DFT results

We ran rVV10 on AsOF (P1̄) (external pressure of 2 GPa) (remark: without LO-TO splitting) and found that its maximum zone-center phonon frequency (no LO-TO splitting) is 639 cm⁻¹.
When SrAuZn2Sn (I4mm) is calculated with DFT-HSE06 (remark: without LO-TO splitting), the maximum zone-center phonon frequency (no LO-TO splitting) is 165 cm⁻¹.
We ran DFT-PBEsol on Cu₂GeTe₃ (Imm2) (under biaxial strain of +2% in the (010) plane) (remark: without LO-TO splitting) and found that its maximum zone-center phonon frequency (no LO-TO splitting) is 212 cm⁻¹.
When rhombohedral GeTe (+0.75% [0001]/[11̄00] shear strain) is calculated with HISS+SOC (remark: doubtful: the differences between the cells may be largely numerical noise or rounding; without LO-TO splitting), the maximum zone-center phonon frequency (no LO-TO splitting) is 173 cm⁻¹. Experimentally, unstrained GeTe (rhombohedral ferroelectric, R3m) has a highest zone-centre phonon of 127 cm⁻¹ (Raman scattering).
We ran PET-OMAD-S (machine-learned potential) on SnGa₄Sb₂S (I4̄2m) (remark: without LO-TO splitting) and found that its maximum zone-center phonon frequency (no LO-TO splitting) is 245 cm⁻¹.
When Rb₂SF₄Cl₂ (I4/mmm) (at the lattice parameters of Cs₂SF₄Cl₂) is calculated with DFT-PBEsol (remark: without LO-TO splitting), the maximum zone-center phonon frequency (no LO-TO splitting) is 473 cm⁻¹.
When Mg₅O₂Te₃ (I4̄m2) is calculated with DFT-r2SCAN (remark: without LO-TO splitting), the maximum zone-center phonon frequency (no LO-TO splitting) is 468 cm⁻¹.
When lithium molybdenum bromide (Li₂MoBr₆) (R3̄) is calculated with r²SCAN+rVV10 (remark: without LO-TO splitting), the maximum zone-center phonon frequency (no LO-TO splitting) is 285 cm⁻¹.
We ran DFT-PBEsol on ZrScSi₂P₂ (P4mm) (remark: without LO-TO splitting) and found that its maximum zone-center phonon frequency (no LO-TO splitting) is 353 cm⁻¹.
We ran DFT-PBEsol on CdIn2SiN4 (I-42m) (at 10 GPa) (remark: without LO-TO splitting) and found that its maximum zone-center phonon frequency (no LO-TO splitting) is 827 cm⁻¹.
When ZrTe₂S₆ (C2/m) is calculated with rVV10 (remark: without LO-TO splitting), the maximum zone-center phonon frequency (no LO-TO splitting) is 296 cm⁻¹.
We ran MACE-MPA-0 (machine-learned potential) on the Nb-Mo compound Nb₆Mo (C2/m) (remark: without LO-TO splitting) and found that its maximum zone-center phonon frequency (no LO-TO splitting) is 215 cm⁻¹.